DD-r2SCANH with spin-orbit coupling gives rhombohedral PbPdCl6 [No. 166] a DD-r2SCANH minimum direct gap minus fundamental gap of 0.00 eV.
r2SCAN predicts that Tl2Pb3Se4 [R-3m] has a volume of 31.0 A^3/atom.
HSE06 predicts that hexagonal KAs4O6F [No. 183] has a theoretical Eg (direct) of 4.22 eV.
r2SCAN gives monoclinic Be3B11C2 [No. 8] an enthalpy of formation of -0.08 eV atom⁻¹.
r2SCAN gives cubic Cu3Mg4ZrO12 [No. 204] (remark: the magnetic order is undecided) a maximum local magnetic moment of 0.26 μ_B, a saturation magnetization of 0.18 T and a lowest energy among non-FM spin configurations, referenced to FM of 3 meV per magnetic atom.
an optimally tuned hybrid with spin-orbit coupling gives rhombohedral Hg3Te2I2 [No. 155] a theoretical energy band gap of 2.60 eV. Measurements on Hg3Te2I2 (monoclinic, C2/c) find a band gap of 2.1 eV.
r2SCAN predicts that CoFe2ReN4 [I-42m] has an enthalpy of formation of -0.04 eV atom⁻¹.
r2SCAN gives orthorhombic LaVO2N [No. 19] a theoretical energy band gap of 0.33 eV.
PBE predicts that triclinic CaAuF7 [No. 2] has an enthalpy of formation of -1.91 eV atom⁻¹.
r2SCAN+U gives tetragonal K4GaCr2F12 [No. 109] an enthalpy of formation of -3.03 eV atom⁻¹.
r2SCAN gives RuRh2Pt [I-4m2] a volume of 14.0 A^3/atom.
PBE gives orthorhombic TiCuAl [No. 63] (spin polarisation off) a volume of 14.6 A^3/atom.
r2SCAN predicts that tetragonal KBaLaTiO5 [No. 85] has a crystal density of 5.07 g/cm³ and an energy of cohesion of 5.94 eV atom⁻¹.
r2SCAN+D3 gives CaGa2Se4 [I-4] a volume of 25.8 A^3/atom. As measured, CaGa2Se4 (Fddd) has a volume of 25.00 Å³/atom (diffraction).
r2SCAN+rVV10 predicts that rhombohedral Rb4SnCl6 [No. 167] has a volume of 32.4 A^3/atom.
r2SCAN gives orthorhombic Hf3BeN [No. 63] a volume of 15.4 A^3/atom.
HSE06 gives CsCu3CdF12 [R-3m] a magnetic moment per atom of 0.00 μ_B/atom.
PBEsol gives CsGaO2 [P212121] a volume of 17.4 A^3/atom.
r2SCAN+U gives Sr3Mn4O9 [P-6m2] an enthalpy of formation of -2.42 eV atom⁻¹.
r2SCAN predicts that hexagonal SrRu2Al9 [No. 191] has a volume of 18.9 A^3/atom.
r2SCAN+U predicts that Cr2O3 [R-3c] has a crystal density of 5.20 g/cm³. Experimentally, it has a density of 5.2 g/cm³ (theoretical full density).
r2SCAN+U predicts that ZnFe3O2(PO4)2 [C2] has a maximum local magnetic moment of 3.98 μ_B, a saturation magnetization of 0.00 T and a lowest energy among non-FM spin configurations, referenced to FM of -62 meV per magnetic atom.
HSE06 predicts that GaAl3N4 [P3m1] has a theoretical energy band gap of 4.70 eV. In the lab, Al0.75Ga0.25N (alloy, wurtzite, P63mc) shows a band gap of 5.25 eV (film, 300 K, deep-UV photoluminescence).
r2SCAN predicts that triclinic Ba3Mn2Fe2O8 [No. 1] has a volume of 16.6 A^3/atom.